WCo5 (space group Amm2) was studied in r²SCAN, where its ΔH_f equals 0.2 eV per atom.

Sr4As2ClBr (space group Imma) was studied in GGA-PBEsol, where its ΔH_f equals -1.6 eV per atom.

Ta2SnSe4 (space group Imm2) was studied in r²SCAN, where its ΔH_f equals -0.7 eV per atom.

Within r²SCAN, Mn5In (space group Cmmm) (remark: doubtful: it relaxed to a cell whose proportions differ from the given one's by over 8%) is found to have a ΔH_f of 0.1 eV per atom.

Within GGA-PBEsol, CaIrCoSi2 (space group C2) is found to have a ΔH_f of -0.8 eV per atom.

Fe2AlB2 MAB phase was studied in RPA@PBEsol (remark: doubtful: it includes the strain energy of another functional's geometry), where its ΔH_f equals -0.3 eV per atom.

Within GGA-PBEsol, La2Au3Sn6 (space group I4mm) is found to have a ΔH_f of -0.6 eV per atom.

MgSnCl6 (space group P312) was studied in HSE, where its ΔH_f equals -1.3 eV per atom.

InGa3N3Sb (space group P3m1) was studied in LDA (remark: doubtful: it includes the strain energy of another functional's geometry), where its ΔH_f equals -0.2 eV per atom.

Within HSE, AgScSeS (space group R3m) is found to have a ΔH_f of -1.3 eV per atom.

Within HSE, MoPt3 (space group Pmmn) is found to have a ΔH_f of -0.3 eV per atom.

C10H10AuN2Te8 (space group P-1) was studied in LDA (remark: doubtful: it includes the strain energy of another functional's geometry), where its ΔH_f equals 0.3 eV per atom.

Within GGA-PBEsol, Ce2HfN2S2 (space group I4/mmm) is found to have a ΔH_f of -1.8 eV per atom.

Ba3SrGe2O8 (space group Amm2) was studied in GGA-PBEsol, where its ΔH_f equals -2.5 eV per atom.

NbZrN2 (space group C2/m) was studied in LDA, where its ΔH_f equals -2.0 eV per atom.

Within MS-B86bl, Hf3Ge4 (space group Cmcm) (remark: doubtful: it includes the strain energy of another functional's geometry) is found to have a ΔH_f of -0.6 eV per atom.

IrCo4Ni3 (space group P3m1) was studied in HSE, where its ΔH_f equals -0.1 eV per atom.

Within optB88-vdW, Hg2PbSiAs4 (space group I-42m) (remark: doubtful: it includes the strain energy of another functional's geometry) is found to have a ΔH_f of 0.1 eV per atom.

Within r2SCAN+rVV10, TaRuFeTl (space group F-43m) is found to have a ΔH_f of 0.2 eV per atom.

CdIn4P4S (space group R3m) was studied in r²SCAN, where its ΔH_f equals -0.4 eV per atom.

Ca4Mn4P4CN3 (space group I4mm) was studied in LDA (remark: doubtful: it includes the strain energy of another functional's geometry), where its ΔH_f equals -0.9 eV per atom.

VFe3 (space group I4/mmm) was studied in r2SCAN+rVV10 (remark: doubtful), where its ΔH_f equals 0.0 eV per atom.

Within optPBE-vdW, CuAlF6 (space group P3) (remark: doubtful: it includes the strain energy of another functional's geometry) is found to have a ΔH_f of -2.6 eV per atom.

MoMnFeZn (space group F-43m) was studied in RPA@PBEsol (remark: doubtful: it includes the strain energy of another functional's geometry), where its ΔH_f equals 0.1 eV per atom.

Within optPBE-vdW, PdRuF6 (space group P3) (remark: doubtful: it includes the strain energy of another functional's geometry) is found to have a ΔH_f of -1.6 eV per atom.

Within RPA@r2SCAN, Ag7Cu (space group I4/mmm) (remark: doubtful: it includes the strain energy of another functional's geometry) is found to have a ΔH_f of 0.0 eV per atom.

nickel digermanide (space group I4/mmm) was studied in RPA@r2SCAN, where its ΔH_f equals 0.3 eV per atom.

alpha2-trititanium aluminide was studied in HSE, where its ΔH_f equals -0.3 eV per atom. When Ti3Al (P63/mmc) is measured, the formation enthalpy is -96 kJ/mol.

Within HSE, ZrRuFeSn (space group P-43m) (remark: doubtful: it includes the strain energy of another functional's geometry) is found to have a ΔH_f of -0.3 eV per atom.

Within r²SCAN, MnReB8 (space group P2/m) is found to have a ΔH_f of -0.2 eV per atom.

Within r²SCAN, Cr2Se2ClI (space group Pmm2) (remark: doubtful: it includes the strain energy of another functional's geometry) is found to have a ΔH_f of -1.0 eV per atom.

Within TPSS, La2Mo2C3 (space group C2/m) (remark: doubtful: it includes the strain energy of another functional's geometry) is found to have a ΔH_f of -0.3 eV per atom.